CsNpSe3 (Pm-3m)
functional: r2SCAN+rVV10
average volume per atom: 32.9 A^3/atom

CoGa₄Ni₂ (I4/mmm)
functional: r²SCAN
average volume per atom: 13.2 A^3/atom

Ho5Si3C (P63/mcm)
functional: r²SCAN
average volume per atom: 21.6 A^3/atom

Pr3Si2S8I (C2/c)
functional: r²SCAN
average volume per atom: 24.5 A^3/atom
experimental value: volume = 23.64 Å³/atom (diffraction)